Calculated properties

When the Hf₆AlN (11-20) surface (space group R-3) (film thickness 4.1 Å) is calculated with PET-OMAD-S (machine-learned potential), the surface energy is 2.0 J/m². We ran r2SCAN on Y₆ZnTe₃S₂ (space group C2/m) and found that its density of states within about 0.4 eV of the Fermi level is 0.393 states/eV per atom. We ran LDA on the Rb₂ZrCl₄Br₂ (101) surface (space group I4/m) (film thickness 6.0 Å) (remark: doubtful: it includes the strain energy of another functional's geometry) and found that its surface energy is 0.1 J/m². We ran r²SCAN+D3(BJ) on Ta₂NbVS₁₀ (space group Pm) and found that its hole mass (harmonic mean over directions) is 1.547 m_e and its energy of mixing from Nb3VS10 and Ta3VS10 in the Pm structure is -0.922 meV/atom. When the V(O)× defect in SrMnAsO₆ (space group P312) (supercell size: 27 atoms, reference: pure elements) is calculated with PBEsol, the formation energy is 0.7 eV. When Zn₃V₂O₈ (space group R-3m) is calculated with HISS, the hole mass (harmonic mean over directions) is 1.254 m_e, the shear modulus (Hill average) is 55.14 GPa, the Young's modulus (Hill average) is 146.4 GPa, the elastic constant C11 is 204.2 GPa, the elastic constant C12 is 101.6 GPa and the elastic constant C13 is 101.9 GPa. When CoInAgCu2 (space group Cmcm) is calculated with HSE06, the density of states within about 0.4 eV of the Fermi level is 0.282 states/eV per atom, the spin polarisation near the Fermi level is -14.30 % and the largest spin moment on one atom is 1.907 μB. We ran r2SCAN on the Pd₂Au₃Sn₂ (010) surface (space group C2/m) (film thickness 5.2 Å) and found that its density of states within about 0.2 eV of the Fermi level is 0.436 states/eV per atom. We ran LDA on the TaNbC (11-20) surface (space group P3m1) (film thickness 7.8 Å) and found that its density of states within about 0.2 eV of the Fermi level is 0.619 states/eV per atom. We ran B3LYP on WCl₄ (space group C2/m) and found that its calculated gap between filled and empty levels is 1.536 eV. We ran HSE06 on the Rb₂K₂CdP₂ (11-20) surface (space group R-3m) (film thickness 5.8 Å) and found that its surface energy is 0.2 J/m². We ran r2SCAN on the Nb₆WPt (100) surface (space group I4/mmm) (film thickness 11.4 Å) and found that its mean distance to the nearest neighbour is 2.744 Å, its distance between the film's outermost nuclei is 9.260 Å and its shortest distance between two atoms is 2.665 Å. When the Ge(Ta) defect in M'-type GdTaO₄ (1/4 substitution) is calculated with HSE06 (remark: doubtful: it includes the strain energy of another functional's geometry), the substitution energy is 7.5 eV. We ran r2SCAN on ordered Zn₀.₅Cd₀.₅As₂ (space group F222) and found that its lattice constant a is 4.551 Å, its lattice constant b is 10.83 Å, its lattice constant c is 11.38 Å, its density is 5.650 g/cm³, its mean distance to the nearest neighbour is 2.501 Å and its mean distance from Cd to its 4 nearest neighbours is 2.738 Å. When the Ga(Cd) defect (next to 1 S and 3 Te) in Cd₃Zn₅S₂Te₆ (space group Cm) (1/6 substitution) is calculated with HSE06, the calculated widest gap near the Fermi level is 1.221 eV and the calculated gap between filled and empty levels is 0.000 eV. We ran PET-OMat-S (machine-learned potential) on the (11-20) surface of Ba2RhNi (space group R3m) (6.4 Å film) and found that its surface energy is 0.5 J/m². We ran SevenNet-l3i5+D3(BJ) (machine-learned potential) on the MgScZrIr (110) surface (space group F-43m) (film thickness 4.7 Å) and found that its surface energy is 1.1 J/m². Experiment gives bulk PuRh3 (AuCu3 type, Pm-3m) a band gap of 0 eV (metallic, no gap). When the PuRh₃ (111) surface (space group Pm-3m) (film thickness 6.8 Å) is calculated with r2SCAN, the calculated band gap is 0.0 eV. We ran TASK on the MgVGe (100) surface (space group P4/nmm) (film thickness 5.7 Å) (remark: doubtful) and found that its magnetic moment is 0.5 μB per atom. When the S(O) defect in Sr₅Bi₂O₂ (space group P4/mmm) (1/8 substitution) is calculated with SevenNet-l3i5 (machine-learned potential), the substitution energy is 1.8 eV. Measurements on ErCuGe (P63mc) find c = 7.08 Å (polycrystal, 300 K, powder XRD). When ErCuGe (space group P6₃mc) is calculated with PBEsol, the lattice constant a is 4.193 Å, the lattice constant c is 7.184 Å, the density is 9.211 g/cm³, the mean distance to the nearest neighbour is 2.598 Å and the shortest distance between two atoms is 2.440 Å. When the Ga(Si) defect (site 1 of 2) in HfWSi₂C₄ (space group P3m1) (1/8 substitution) is calculated with r2SCAN, the lattice constant a is 3.239 Å, the lattice constant c is 10.94 Å, the mean distance from the doped site to its 4 nearest neighbours is 2.053 Å and the change in volume per atom is 1.203 %. In the lab, undoped LiNbO3 (R3c) shows an optical gap of 3.83 eV (optical absorption). We ran HISS on Si substituting for Li in ferroelectric LiNbO3 (space group R3c) (25% Si) and found that its calculated widest gap near the Fermi level is 3.307 eV, its calculated gap between filled and empty levels is 1.869 eV, its net spin moment of the cell is 3 μB and its largest spin moment on one atom is 1.191 μB. When Sc3Ru2NiSn3 (space group P-62m) is calculated with TASK, the density of states within about 0.2 eV of the Fermi level is 0.580 states/eV per atom. When the Clᵢ× defect in RhTe₆Cl₃ (space group R-3c) (40 atoms/cell) is calculated with HSE06+D3(BJ), the calculated widest gap near the Fermi level is 1.524 eV and the calculated gap between filled and empty levels is 0.000 eV. We ran HSE06 on the Ba(Cs) defect (18-fold site) in Cs₆Fe₂O₅ (space group Cm) (1/12 substitution) (remark: doubtful) and found that its net spin moment of the cell is 0.500 μB and its largest spin moment on one atom is 3.562 μB. We ran HSE03 on the Pd₆ZnSi (100) surface (space group I4/mmm) (film thickness 8.1 Å) and found that its calculated band gap is 0.0 eV. When the V(S)× defect (site 3 of 4) in TaNb₂WS₈ (space group P-6m2) (supercell size: 48 atoms, reference: pure elements) is calculated with optB88-vdW (remark: doubtful: it includes the strain energy of another functional's geometry), the formation energy is 2.7 eV. We ran PBEsol on the Cu₂CdSiSe₃Te (010) surface (space group Cm) (film thickness 8.2 Å) and found that its electron affinity is 4.0 eV. We ran BEEF-vdW on the Si(Al) defect (next to 8 Al and 4 Zr) in ZrTi₂Al₅ (space group I4/mmm) (1/25 substitution) and found that its density of states within about 0.4 eV of the Fermi level is 0.534 states/eV per atom. We ran r2SCAN on the (101) surface of HfCuGe2 (space group P4/nmm) (10.4 Å film) and found that its density of states within about 0.2 eV of the Fermi level is 0.463 states/eV per atom. We ran r2SCAN on the As(Se) defect (site 5 of 6) in Cd₃Hg₂ZnSe₆ (space group Pm) (1/12 substitution) and found that its lattice constant a is 7.402 Å, its lattice constant b is 4.256 Å, its lattice constant c is 10.60 Å, its mean distance from the doped site to its 4 nearest neighbours is 2.577 Å and its change in volume per atom is -0.481 %.